First-principles data

rhombohedral Bi, uniaxial strain ε = +1.5% along [1-100] / PW91 / cell volume per atom 37.4 A^3/atom [experiment: unstrained Bi (R-3m): volume 35.07 Å³/atom (78 K, diffraction)]
monoclinic MgCdCu4Si2Se8 in Pm, No. 6 / GGA-PBEsol / cell volume per atom 21.8 A^3/atom
monoclinic GeSiN2O in P21, No. 4, biaxial ε∥ = +1.2%, (001) plane / PET-OMat-S (machine-learned potential) / strain energy per atom 3.127 meV atom⁻¹ / average of the two in-plane principal stresses (tension taken as positive) 3.121 GPa
orthorhombic W2CrO9 in Cmmm, No. 65 / PET-OMat-S (machine-learned potential) / bulk modulus B 122 GPa
monoclinic ZnCd2Hg3S3Te3 in Cm, No. 8, biaxial ε∥ = +0.5%, (001) plane / DFT-LDA / cell volume per atom 28.1 A^3/atom
monoclinic I2O5 in P21/c, No. 14, biaxial ε∥ = +3%, (010) plane / GGA-PBEsol / reciprocal of the direction-averaged inverse hole effective mass 4.128 m0 / strain energy per atom 4.259 meV atom⁻¹ / average of the two in-plane principal stresses (tension taken as positive) 1.397 GPa
NbAsBr in P3m1 / DFT-LDA / average DOS within approximately ±0.2 eV of the Fermi level 0.717 states/eV per atom / avg. Fermi velocity vF 3.619 10⁵ m/s
rhombohedral Ge5SiC2 in R3m, No. 160, biaxial ε∥ = -1%, (0001) plane / GGA-PBE / cell volume per atom 17.3 A^3/atom
Hf2Se3Te in P3m1 / r²SCAN+D3(BJ) / cell volume per atom 26.5 A^3/atom
monoclinic In4Al2P3N3 in Cm, No. 8 / GGA-PBEsol / density ρ 4.979 g cm⁻³ / avg. NN distance rNN 2.172 angstrom / a-axis lattice constant 16.03 angstrom / unit cell dimension b 3.634 angstrom / length of lattice vector c 7.645 angstrom / lattice angle β of the conventional cell 103.9 °
trigonal ScIn2AlN4 in P3m1, No. 156, using the ScIn2GaN4 cell parameters / r²SCAN / calculated minimum direct energy gap 1.288 eV
hexagonal ZnTe in P63mc, No. 186 / GLLB-SC / calculated band gap Eg 2.10 eV [experiment: ZnTe (zinc blende, F-43m): band gap 2.25 eV]
rhombohedral AgSn2 in R-3m, No. 166 / GGA-PBE / density ρ 7.825 g cm⁻³ / avg. NN distance rNN 3.063 angstrom / a-axis lattice constant 3.296 angstrom / length of lattice vector c 23.36 angstrom / mean bond length between the Sn site and its 12 nearest neighbours 3.299 angstrom
trigonal GaAlN2 in P3m1, No. 156, biaxial ε∥ = +1.6%, (0001) plane / revPBE+D3(BJ) / reciprocal of the direction-averaged inverse hole effective mass 0.577 m0
rhombohedral InGaMgO4 in R3m, No. 160 / CHGNet 0.3.0 (machine-learned potential) / cell volume per atom 12.1 A^3/atom
Ba2SrZr2SnO9 in P3m1, +2% biaxial strain in the (0001) plane / GGA-PBE / calculated band gap Eg 3.62 eV
hexagonal MoRe6Co in P-6m2, No. 187, +3% biaxial strain parallel to (11-20), zero out-of-plane strain / GGA-PBEsol (remark: doubtful: the average over energy may be far from the value at the Fermi level itself, and can even change the other way) / average DOS within approximately ±0.2 eV of the Fermi level 0.925 states/eV per atom
GaN in P63/mmc, at 1.5 GPa / rVV10 / cell volume per atom 15.2 A^3/atom [experiment: GaN (P63mc) at ambient pressure: volume 11.52 Å³/atom (diffraction)]
rhombohedral SrAl2HfO6 in R32, No. 155, using the BaAl2HfO6 cell parameters / DFT-LDA (remark: doubtful) / reciprocal of the direction-averaged inverse hole effective mass 1.932 m0
AgCuAu2Sn2 in Immm, -0.75% uniaxial strain along [001] / GGA-PBE / cell volume per atom 19.9 A^3/atom
AgCuSn2 in Pmm2, on the lattice of AgCuAl2 / GGA-PBEsol / average DOS within approximately ±0.2 eV of the Fermi level 0.329 states/eV per atom / avg. Fermi velocity vF 10.53 10⁵ m/s / ⟨ρλ⟩ (orientational average) 6.750 10⁻¹⁶ Ω m²
tetragonal Ba3Mn4Si16 in I4/mmm, No. 139 / GGA-PBE / cell volume per atom 18.3 A^3/atom
monoclinic Ga6SeS5 in Cm, No. 8 / SevenNet-l3i5+D3(BJ) (machine-learned potential) / bulk modulus B 39 GPa
rock-salt CrN in Fm-3m / GGA-PBE (remark: not the ground state) / total magnetic moment per atom 1.25 μ_B/atom
cubic SrZrO3 / LAK (remark: doubtful) / reciprocal of the direction-averaged inverse hole effective mass 1.309 m0
orthorhombic Ru2CoNiAl4 in Cmmm, No. 65, -3% biaxial strain parallel to (001), zero out-of-plane strain / r²SCAN / avg. NN distance rNN 2.465 angstrom / shortest Al–neighbor distance in the first coordination shell 2.451 angstrom / d_max from Al to its first coordination shell 2.945 angstrom
B2 RuHf in Pm-3m / rev-vdW-DF2 / elastic constant C44 81.69 GPa / νH 0.286 / vL (polycrystal) 4.969 km/s / isotropic aggregate VS 2.720 km/s / θD^el 352.1 K
monoclinic Sr3CoIrO6 in C2/c, No. 15 / r²SCAN / highest spin moment of any atom 2.710 μB [experiment: Sr3CoIrO6 (R-3c): ordered moment 3.6 μB (for Co, 4 K, neutron powder diffraction)]
tetragonal BaCaTi2O6 in P4/mmm, No. 123, sheared by +3.6% between the [110] and [001] axes / GGA-PBE / calculated minimum direct energy gap 2.122 eV
trigonal HfZrTiSe6 in P3m1, No. 156 / MACE-MPA-0 (machine-learned potential) / cell volume per atom 21.4 A^3/atom
hexagonal Hf5ZrN6 in P-6m2, No. 187, biaxial ε∥ = -2.4%, (11-20) plane / MACE-MPA-0 (machine-learned potential) / strain energy per atom 24.86 meV atom⁻¹ / average of the two in-plane principal stresses (tension taken as positive) -14.71 GPa
NbNi3 in Pmmn / vdW-DF-cx / average DOS within approximately ±0.2 eV of the Fermi level 0.662 states/eV per atom